B3Ga3N5P in P-6m2 was studied in HSE06@PBE, where its theoretical smallest direct gap equals 0.529 eV.
Experimentally, unstrained CaF2 (Fm-3m) has a smallest direct gap of 12.1 eV (far-UV reflectance). Within GW (G0W0@PBE), calcium difluoride in Fm-3m (+0.5% uniaxial strain along [001]) is found to have a theoretical smallest direct gap of 10.68 eV.
Within HSE03, AsBiSb6Se12 in Pm (+1% biaxial strain in the (001) plane) (remark: doubtful: the gap is so narrow that the bands may be crossed or inverted) is found to have a theoretical smallest direct gap of 0.033 eV.
Within PBEsol, GeO8SiZr2 in I-4 is found to have a theoretical smallest direct gap of 4.221 eV.